Simulation summary

formula	space group	system	method	remark	result	observed
tetragonal SnZrBa2O6	#123	(001)-plane biaxial strain: +2.4%, cell clamped out of plane	r2SCAN meta-GGA	-	average electron effective mass 0.31 m0	-
HgZn2SeTe2	P3m1	-	CHGNet 0.3.0 (machine-learned potential)	doubtful: it relaxed to a cell whose proportions differ from the given one's by over 8%; without LO-TO splitting	highest Γ-point phonon frequency 168 cm^-1	-
monoclinic Zn2Cd4Se3Te3	#8	-1.2% uniaxial deformation along [010]	DFT (PBE)	-	average electron effective mass 0.06 m0	-
H4FeO2Cl2	C2/m	+1.5% biaxial strain in the (010) plane, other dimensions held	DFT (PBEsol)	-	total magnetic moment per atom 0.4 μ_B/atom	unstrained H4FeO2Cl2 (C2/m): saturation moment per atom = 0.4722 μB (in a saturating field, 4 K, static-field magnetization)
orthorhombic IrRu2NbO8	#44	P = 10 GPa	r2SCAN meta-GGA	-	density of states within about 0.4 eV of the Fermi energy 0.440 states/eV per atom	-
PbTi2HfO6	P4/mmm	-	WC	doubtful: it includes the strain energy of another functional's geometry	heat of formation -2.6 eV per atom	-
tetragonal Nb2SrCaO6	#123	-	DFT (PBE)	doubtful: it includes the strain energy of another functional's geometry	heat of formation -2.7 eV per atom	-
monoclinic NiTi2HfSi4	#6	-1% biaxial strain parallel to (010)	DFT (PBEsol)	-	a-axis length 5.000 Å; b-axis length 3.718 Å; cell parameter along the c axis 6.177 Å; density 6.495 g/cc; ⟨d_NN⟩ 2.436 Å; minimum first-shell distance around Ti 2.510 Å	-
cubic KBr	#225	lattice parameters set to KCl values	PBE+SOC	-	harmonic average of the effective mass of holes over crystal directions 1.052 m0	-
Cr3Si-type Nb3Sb	-	+1% uniaxial deformation along [110]	DFT (PBE)	doubtful	density of states within about 0.2 eV of the Fermi energy 0.492 states/eV per atom	-
orthorhombic ZnSiN2	-	+1.5% uniaxial deformation along [010]	DFT (PBE)	-	distance from silicon to the furthest atom in its first coordination sphere 1.769 Å; ⟨ε_⊥⟩ -0.372 %	-
tetragonal WMoO5	#107	-	r2SCAN meta-GGA	-	DOS(E_F) 0.391 states/eV per atom	-
tetragonal ZnCaO2	#115	-	PBE+D3(BJ)	doubtful: it includes the strain energy of another functional's geometry	heat of formation -2.1 eV per atom	-
cubic ordered In0.75Ga0.25Sb	#215	-	DFT (PBE)	-	density 5.368 g/cc; ⟨d_NN⟩ 2.780 Å; a-axis length 6.533 Å; mean distance d_avg of the 4 nearest atoms from the Sb site 2.830 Å	-
monoclinic AlNb4N5	#12	-	LAK	-	density of states within about 0.2 eV of the Fermi energy 0.295 states/eV per atom	-
Co4GeSi3	R3	at 4 GPa	DFT-LDA	without LO-TO splitting	highest Γ-point phonon frequency 445 cm^-1	-
orthorhombic NiTb3Si2	#62	-	DFT (PBE)	-	volume 22 Å³/atom	-
rhombohedral NbLiO3	#160	-	HSE06@PBE	-	theoretical energy band gap 4.6 eV	NbLiO3 (R3c): optical gap = 3.8 eV (single crystal, approximate, absorption edge at 330 nm)
Sb8Se6Te5S	-	sheet, +2% biaxial strain in its plane	DFT (PBE)	doubtful	harmonic average of the effective mass of holes over crystal directions 0.264 m0	-
SnPbSi	P3m1	-	DFT (PBEsol)	-	density of states within about 0.4 eV of the Fermi energy 0.446 states/eV per atom	-
tetragonal ordered Ta0.5Nb0.5Ir	#123	-	DFT (PBEsol)	-	a-axis length 2.847 Å; cell parameter along the c axis 7.695 Å; density 17.52 g/cc; ⟨d_NN⟩ 2.781 Å	-
monoclinic ordered Ga0.75In0.25N	#8	-	MACE-MPA-0 (machine-learned potential)	-	volume 13 Å³/atom	-
monoclinic Al2GaScN4	#6	+1.5% biaxial strain parallel to (010)	PET-MAD-S 1.6 (machine-learned potential)	-	ΔE vs. the undeformed cell 5.716 meV atom⁻¹; mean in-plane stress σ_∥ (positive = tensile) 5.223 GPa	-
hexagonal NbP	#187	-1.5% biaxial strain parallel to (10-10)	WC+SOC	-	density of states within about 0.2 eV of the Fermi energy 0.322 states/eV per atom; Fermi velocity averaged over the Fermi surface 3.173 10⁵ m/s	-
monoclinic Al6As2PSb3	#8	+1.5% shear deformation between [100] and [010]	DFT (PBEsol)	-	⟨d_NN⟩ 2.480 Å; minimum first-shell distance around P 2.386 Å; distance from phosphorus to the furthest atom in its first coordination sphere 2.455 Å	-
monoclinic TiSiO4	#3	+4.5% shear deformation between [100] and [001]	r2SCAN meta-GGA	doubtful	average electron effective mass 5.25 m0	-
orthorhombic Sn2Cd2AsP3	#42	-	r2SCAN+D3(BJ)	doubtful: it includes the strain energy of another functional's geometry	configurational energy (C2 ordering taken as zero) 24.30 meV atom⁻¹	-
HfZr4O10	R-3m	at 20 GPa	DFT (PBE)	-	theoretical smallest direct gap 3.997 eV	-
tetragonal Al3Co	#123	+1.2% uniaxial deformation along [100]	EAM (force field)	-	volume 15 Å³/atom	-
cubic AgRu2Ti	#225	-	SevenNet-l3i5 (machine-learned potential)	without LO-TO splitting	highest Γ-point phonon frequency 222 cm^-1	-
trigonal SnTiS3Se	#156	-	MACE-MPA-0+D3(BJ) (machine-learned potential)	-	stiffness matrix element C44 9.06 GPa; ν_H 0.239	-
hexagonal MoPF	#187	-	DFT-LDA	-	density of states within about 0.2 eV of the Fermi energy 0.996 states/eV per atom; spin polarisation in the vicinity of the Fermi level 13.34 %	-